First-principles data

PBEsol predicts that Mg2Y2HgAu3 (space group I4mm) has a heat of formation of -0.66 eV atom⁻¹.
PBEsol predicts that Cd2HgZnSe3S (space group Pmm2) has a mean atomic volume of 25.8 Å^3/atom.
GLLB-SC predicts that N (space group Cmcm) (uniaxial [010] strain of +3%) has a calculated E_gap of 11.47 eV. Experiment gives N2 (Pa-3) an optical gap of 8.5 eV (film, 6 K, VUV absorption).
r²SCAN predicts that Ba2LaRuO6 (space group R-3) ((0001) biaxial strain, ε = +0.75%) (remark: not the ground state) has a mean atomic volume of 15.8 Å^3/atom. Experimentally, unstrained Ba2LaRuO6 (P-1) has a volume of 15.59 Å³/atom (diffraction).
r²SCAN+D3(BJ)-ATM gives NaLi2TaO4 (space group C2/m) an average electronic part of the relative permittivity of 3.516 and a long-wavelength refractive index n_∞ averaged over polarisation directions of 1.875.
MS1 gives SrAg2GeSi (space group Fmm2) a density of electronic states g(E) within roughly 0.4 eV on either side of the Fermi level of 0.308 states/eV per atom.
PBEsol gives Ag2AlGaSe2Te2 (space group C2) a lowest optical-branch frequency at the BZ center (negative for an imaginary mode) of 23.76 1/cm.
r²SCAN predicts that BiAsO4 (space group Pbcn) has an average electronic part of the relative permittivity of 4.842 and a long-wavelength refractive index n_∞ averaged over polarisation directions of 2.200. Experiment gives BiAsO4 (β, I41/a) a refractive index of 2.2 (at 589 nm, only one index listed).
PBEsol predicts that MgTiAuCu (space group F-43m) (constrained to the MgTiAuAg lattice) has an electron-phonon resistivity at 300 K of 46.6 micro-ohm cm.
r²SCAN+rVV10 gives ZnSiO3 (space group R32) a mean atomic volume of 8.8 Å^3/atom. When ZnSiO3 (C2/c) is measured, the volume is 11.05 Å³/atom (diffraction).
HSE12 gives ordered RuAl0.5Ga0.5 (space group P4/mmm) a calculated E_gap of 0.00 eV.
SG4 predicts that MoTaV2Ge2 (space group P4mm) has a density of electronic states g(E) within roughly 0.2 eV on either side of the Fermi level of 0.750 states/eV per atom.